DFT results

| Compound | Symmetry | System | Theory | Remark | Computed bandgap energy [eV] | observed |
|---|---|---|---|---|---|---|
| ordered In0.5Ga0.5Sb | #156 | (10-10)-plane biaxial strain: -1% | HSE | doubtful: the step to a band edge, which was taken from another method's bands, may not hold here | 0.00 | unstrained In0.5Ga0.5Sb (alloy, F-43m): band gap = 0.34 eV |
| CdCl2 | #166 | - | GW (G₀W₀@PBE) | - | 5.38 | band gap = 6.4 eV (single crystal, near-normal-incidence reflectance) |
| ordered Sc0.25In0.5Ga0.25N | #8 | - | PW91 | - | 1.03 | - |
| OZn | #216 | - | HSE06@PBE | - | 2.55 | band gap = 3.27 eV (zinc blende) |